Computed values

- RbC2N2Br (C2/m): PET-MAD-S 1.6 (machine-learned potential) (remark: without LO-TO splitting) ω_max(Γ) 2181 cm^-1
- rhombohedral CuSc2O (R3m, no. 160), biaxial ε∥ = -1.5%, (0001) plane: LDA cell volume per atom 13.4 Å3/atom
- Al5PSb4 (Imm2): MS-PBEl (remark: doubtful: it includes the strain energy of another functional's geometry) formation energy from the elements -0.26 eV/atom
- Tl2PtBr5F (I4mm): PBEsol (remark: without LO-TO splitting) ω_max(Γ) 501 cm^-1
- K2NaLiSe2 (P-4m2): LDA cell volume per atom 24.7 Å3/atom
- AlBN2 (R3m), -0.8% uniaxial strain along [0001]: HSE06 calculated electronic band gap 4.57 eV
- trigonal CsCdTlCl6 (P312, no. 149), under biaxial strain of +1.5% in the (0001) plane, other dimensions fixed: r2SCAN50+SOC calculated minimum direct energy gap 6.457 eV
- L12 Pd3Sn (Pm-3m), +1.2% biaxial strain in the (001) plane: PBEsol cell volume per atom 15.9 Å3/atom; vs experiment: unstrained Pd3Sn (Pm-3m): volume = 15.71 Å³/atom (diffraction)